DFT results

- Al(SO4)F (P-1): HSE06 calculated bandgap energy 8.67 eV
- Zr6Tc5Au (Immm): r2SCAN calculated bandgap energy 0.00 eV
- ZnGaAlS4 (I-4): G0W0 with spin-orbit coupling calculated bandgap energy 4.55 eV
- LiNi3O4 (C2/m): r²SCAN+U calculated bandgap energy 0.19 eV
- GaAlSb2 (P-4m2): HSE06 calculated bandgap energy 1.07 eV
- RbAlP (P6_3/mmc): HSE06 calculated bandgap energy 0.00 eV
- LuInO3 (R-3): DD-RSH-CAM with spin-orbit coupling calculated bandgap energy 5.63 eV
- Ca6SnO8 (Fm-3m): HSE06 calculated bandgap energy 4.95 eV
- chalcopyrite MgSiAs2 (I-42d): HSE06 calculated bandgap energy 1.80 eV; vs experiment: optical gap 1.83 eV (at an unstated temperature)
- (CH3NH3)2ZnBr4 (Cmce): HSE06+D3 calculated bandgap energy 3.97 eV
- rhombohedral praseodymium orthoaluminate: HSE06 (remark: 4f levels left out) calculated bandgap energy 5.47 eV
- AgInSeS (Cc): r²SCAN+rVV10 calculated bandgap energy 0.61 eV
- iron diboride (FeB2) (Pnma): HSE06 calculated bandgap energy 1.18 eV
- CsNaS (P4/nmm): HSE06 calculated bandgap energy 3.61 eV
- Ca3ZnO4 (P6_3mc): HSE06 calculated bandgap energy 3.71 eV
- Ca2Al2O5 (Ima2): HSE06 calculated bandgap energy 5.31 eV
- CdSb-type zinc monoantimonide: HSE06 calculated bandgap energy 0.62 eV; vs experiment: band gap 0.5 eV (298 K)
- SiSe (C2/m): HSE06 calculated bandgap energy 0.45 eV
- ordered MgTe0.25Se0.75 (R3m): HSE06 calculated bandgap energy 2.43 eV
- Cr3O8 (C2/m): r²SCAN+U+rVV10 calculated bandgap energy 0.85 eV
- Ca4MnO5 (I4/m): HSE06 calculated bandgap energy 4.38 eV
- SrRuO4 (P2/c): HSE06 calculated bandgap energy 2.07 eV
- Sr3Ga2Ge4O14 (C2): HSE06 calculated bandgap energy 4.87 eV
- K2TlGdI6 (C2): HSE06 calculated bandgap energy 3.93 eV